Crystal & Symmetry & System & measured & Functional & Remark & Result \\
\hline
CuGeP2 & I-42d & - & - & SCAN & doubtful: it includes the strain energy of another functional's geometry & formation energy -0.07 eV/atom \\
Ga1 La1 Y2 & P4/mmm, tetragonal & - & - & DFT-PBEsol & - & density of states within about 0.2 eV of the Fermi level 0.956 states/eV per atom; mean Fermi velocity 3.133 10⁵ m/s; shear modulus (Hill average) 29.09 GPa; Young's modulus (Hill average) 71.21 GPa; elastic constant C11 83.49 GPa; elastic constant C12 18.61 GPa \\
Ir1 Y1 & P6$_{3}$/mmc, hexagonal & - & Ir1 Y1 (Pm-3m): volume 19.65 Å³/atom (diffraction) & HISS & doubtful: it relaxed to a cell whose proportions differ from the given one's by over 8% & volume 22.3 Å³/atom \\
Ag2 Cl6 Pb1 Sr1 & R$\bar{3}$, rhombohedral & +0.75% uniaxial strain along [1-100] & - & DFT-r2SCAN & - & volume 29.4 Å³/atom \\